Simulation summary

Compound & Space group & System & Functional & Remark & Result & expt. \\
\hline
(110) cubic ordered K0.5Rb0.5Au surface & Fm-3m & thickness t = 11.6 Å & PBE & - & surface energy σ 0.2 J/m² & - \\
(010) orthorhombic AlNi2As surface & Pmc21 & thickness t = 17.0 Å & optB88-vdW & - & WF 4.8 eV & - \\
GeSiO4 & Cmmm & (010) surface, 9.2 Å film & PET-OMAD-S (machine-learned potential) & - & surface energy σ 1.2 J/m² & - \\
InBiSe3 & - & freestanding sheet & HSE06@PBE & - & computed widest band gap in the vicinity of the Fermi level 1.708 eV; computed electronic gap between occupied and empty levels 1.708 eV & - \\
LaRu2Si2 & I4/mmm & - & PBE & - & electronic density of states near the Fermi level (within about 0.4 eV) 0.496 states/eV per atom & - \\
(11-20) trigonal ordered Cd0.5Hg0.5Te surface & P3m1 & thickness t = 9.2 Å & PBEsol & - & average nearest-neighbor distance ⟨dNN⟩ 2.761 angstrom; film thickness t from the outermost nuclear positions 7.298 angstrom; smallest interatomic separation 2.741 angstrom & - \\
trigonal Al2NP & P3m1 & neutral P monovacancy (V_P), biaxial ε∥ = -2%, (0001) plane in the ordered lattice's basis, cell size 36 atoms & PBEsol & - & computed electronic gap between occupied and empty levels 0.000 eV & - \\
TaNb & Pm-3m & (110) surface, 13.9 Å film & WC & - & electronic density of states near the Fermi level (within about 0.2 eV) 1.303 states/eV per atom & - \\
hexagonal ordered W0.5Mo0.5Te2 & P-6m2 & neutral Te monovacancy (V_Te) (next to 3 Mo), vs. pure elements, 24 atoms/cell & PBE & doubtful: it includes the strain energy of another functional's geometry & formation energy E_f 2.6 eV & - \\
MgCdZnO3 & P21/m & (100) surface, 5.5 Å film & BLYP & - & computed bandgap 0.0 eV & - \\
(001) tetragonal TeO2 surface & P43212 & thickness t = 9.3 Å & MACE-MPA-0 (machine-learned potential) & - & surface energy σ 0.6 J/m² & - \\
Fe5PtNi4 & Pmmm & (110) surface, 6.3 Å film & PBE & - & surface energy σ 2.0 J/m² & - \\
(010) monoclinic Ni2Pt2MoTi surface & Cm & thickness t = 4.1 Å & r2SCAN & doubtful: it includes the strain energy of another functional's geometry & surface energy σ 2.5 J/m² & - \\
(11-20) rhombohedral SnBeAs2 surface & R3m & thickness t = 7.9 Å & LDA & - & surface energy σ 0.8 J/m² & - \\
orthorhombic Ni2PdPt & Pmmm & neutral antisite Pd on the Pt sublattice (Pd_Pt), supercell size: 32 atoms & PBE & - & electronic density of states near the Fermi level (within about 0.4 eV) 1.480 states/eV per atom; spin polarization near the Fermi level -52.72 %; net μ_spin per cell 17.42 μB; maximum spin magnetic moment on a single atom 0.808 μB & - \\
(001) rock-salt TaC surface & - & thickness t = 11.1 Å & PBEsol & - & WF 3.7 eV & work function = 4.3 eV ((001) face, experiment quoted from Aizawa) \\
(11-20) rhombohedral ordered InGa0.5Al0.5O3 surface & R-3 & thickness t = 10.5 Å & PBEsol & - & E_vac − E_VBM 6.6 eV & - \\
cubic Mo & Im-3m & - & PBE & - & electronic density of states near the Fermi level (within about 0.4 eV) 0.662 states/eV per atom & - \\
rhombohedral Al2RuBiO6 & R3 & - & TPSS & doubtful & electronic density of states near the Fermi level (within about 0.4 eV) 0.343 states/eV per atom; spin polarization near the Fermi level -80.95 % & - \\
GeC & - & freestanding sheet & PBE & - & average in-plane Young's modulus Y2D 141.6 N/m & - \\
MoSeTe & P-3m1 & - & PBE & doubtful: it includes the strain energy of another functional's geometry & E_form -0.5 eV per atom & - \\
(010) orthorhombic ordered Ta0.5Nb0.5As0.5P0.5 surface & Imm2 & thickness t = 8.5 Å & r2SCAN & - & electronic density of states near the Fermi level (within about 0.2 eV) 0.676 states/eV per atom & - \\
MnZnS2 & - & (110) film, about 7 Å thick ({100} on the underlying cubic axes), with Sn for the outermost Mn & PBE & - & computed bandgap 0.0 eV & - \\
monoclinic ordered In0.5Al0.5P0.75Sb0.25 & Pm & Ge-for-P substitution (Ge_P) (site 2 of 3), on 1 of 12 sublattice sites & PBE & doubtful: it includes the strain energy of another functional's geometry & substitutional energy 1.5 eV & - \\